First-principles data

According to PBEsol+DMFT at 600 K with a fixed double counting, TbMnC2 in Amm2, #38 (double counting: fixed, kelvin: 600) (remark: 4f levels left out) has a DMFT magnetic-ion character of the band-edge states (lesser of the two edge values, 0 if there is no gap or a broad band defines it) of 0.0 %.
Experiment gives LuFe2O4 (R-3m) a volume of 12.34 Å³/atom (diffraction). According to r2SCAN+U, LuFe2O4 in Cm has a volume of 12.3 Å³/atom.
At the r2SCAN+U level, LiEu2N in R-3m, #166 shows a ΔE(2+ → 3+) of 0.42 eV per ion and a relative volume decrease for the 2+ → 3+ valence transition of 14.9 %.
According to HSE06, α-NaFeO2-type SrHfN2 has a theoretical lowest direct bandgap of 1.84 eV, a crystallographic density Dx of 8.58 g/cc and a signed distance to the hull of all other phases (positive above) of 11 meV per atom.
According to r2SCAN, Co3ZnAl2 in P-3m1 has a formation energy from the elements of -0.32 eV/atom.
According to r2SCAN, Fe3CoAs4 in P2_1/m, #11 has a crystallographic density Dx of 7.97 g/cc, a signed distance to the hull of all other phases (positive above) of 63 meV per atom, a cohesion energy of 3.89 eV/atom and a Fermi-level density of states of 0.26 per eV per atom.
According to r2SCAN+rVV10, CsMgAlSb2 in P3m1, #156 (no spin) has a crystallographic density Dx of 4.22 g/cc and a cohesion energy of 2.91 eV/atom.
According to HSE06, K2AgCuO4 in Cmmm has a theoretical lowest direct bandgap of 2.78 eV.